DFT (PBEsol) predicts that AlGa2In3P6 (No. 156) has a calculated band gap of 0.6 eV.

r2SCAN meta-GGA predicts that Co3Pt3Cu2 (R3m) has a calculated band gap of 0.0 eV.

Experimentally, unstrained GaAs (sphalerite, F-43m) has a band gap of 1.42 eV (298 K). DFT (PBE) predicts that GaAs (+4.5% shear strain between [110] and [001]) (remark: doubtful: the gap is so narrow that the bands may be crossed or inverted) has a calculated band gap of 0.1 eV.

r2SCAN meta-GGA predicts that Nb3Zr2C2N3 (No. 160) (-1% biaxial strain in the (11-20) plane) has a calculated band gap of 0.0 eV.

DFT (PBEsol) predicts that Ni3CoSi4 (No. 26) (+2.4% biaxial strain in the (001) plane) has a calculated band gap of 0.0 eV.

HSEsol gives cubic MnCsF3 a calculated band gap of 6.0 eV.

As measured, unstrained RbBe2BO3F2 (R32) has an optical gap of 8.18 eV (UV absorption edge). r2SCAN meta-GGA gives RbBe2BO3F2 (R32) (-3.6% biaxial strain in the (0001) plane, other dimensions held) a calculated band gap of 6.8 eV.

revPBE gives W2MoO9 (Cmmm) (+1% biaxial strain in the (001) plane) a calculated band gap of 0.3 eV.